DFT results

Within r2SCAN, GaPSSe₃ [P1] (+1.5% (001) biaxial strain, out-of-plane dimension fixed) is found to have a calculated band gap of 2.06 eV.
Within HSE06, GaZnCo₆Si₄ [P6/mmm] is found to have a calculated band gap of 0.00 eV.
Within r2SCAN, AlGa₂In₂As₅ [R3m] is found to have a calculated band gap of 0.36 eV.
Cr₂Ti [Fd3̄m] (+3% (001) biaxial strain, out-of-plane dimension fixed) was studied in r2SCAN, where its calculated band gap equals 0.00 eV.
Al₄Ga₃P₆Sb [R3m] was studied in HSE06, where its calculated band gap equals 0.44 eV.
Bi₂SrO₄ [R3̄m] was studied in CAM-B3LYP, where its calculated band gap equals 5.83 eV.
BiZn₄CsAs₂ [P4/mmm] (at 1.5 gigapascals) was studied in optB88-vdW, where its calculated band gap equals 0.00 eV.
Cu₂Rb₂SSe [Amm2] (at the lattice parameters of Cs₂Cu₂SSe) was studied in TASK, where its calculated band gap equals 2.50 eV.
SnHgBe2Te4 [P3m1] was studied in HSE06, where its calculated band gap equals 0.00 eV.
Al₂Si₂S₃O₃ [P1] was studied in optB88-vdW, where its calculated band gap equals 2.53 eV.
InW₂Si₃ [P4mm] was studied in HSE03, where its calculated band gap equals 0.00 eV.
Within HSE06, AlGaCaS₄ [P4/nbm] is found to have a calculated band gap of 3.48 eV.
Within r2SCAN, Mg₂SbH [P4/nmm] is found to have a calculated band gap of 0.00 eV.
Within HSE12s, Na3SbS2Se2 [Fmm2] is found to have a calculated band gap of 2.48 eV.
Within BEEF-vdW, Hf₃SiC [Pm3̄m] is found to have a calculated band gap of 0.00 eV.
Al5P4Sb [R3m] was studied in AM05, where its calculated band gap equals 0.00 eV.
Within WC, Al₃PAsSb [Cm] is found to have a calculated band gap of 0.79 eV.
Within WC, WNb₂Si₆ [C222] is found to have a calculated band gap of 0.00 eV.
IrSrGe₂ [R3̄m] (+2.25% equibiaxial strain in (0001)) was studied in HSE12s, where its calculated band gap equals 0.00 eV.
Within TPSS, MgSiP2 [Cm] is found to have a calculated band gap of 0.40 eV. When MgSiP2 (chalcopyrite, I-42d) is measured, the band gap is 2.03 eV.
Within HSE06, Pb2CdS3 [Immm] (+4.5% biaxial strain in the (001) plane, other dimensions held) is found to have a calculated band gap of 1.21 eV.
CuWSe₂ [P6₃mc] was studied in HSE06, where its calculated band gap equals 0.00 eV.
AlGa₃N₄ [P4̄3m] (uniaxially strained by -0.8% along [001]) was studied in vdW-DF, where its calculated band gap equals 2.60 eV. In the lab, Al0.25Ga0.75N (alloy) shows an optical gap of 4.2 eV (film, nanostructure, 10 K, approximate absorption edge, waveguide layer in GaN quantum dot heterostructure, photoluminescence excitation).
Within HSE06, beta-PtO₂ [Pnnm] is found to have a calculated band gap of 1.85 eV. In experiments on PtO2 (P-3m1), the band gap is 1.3 eV (film, optical).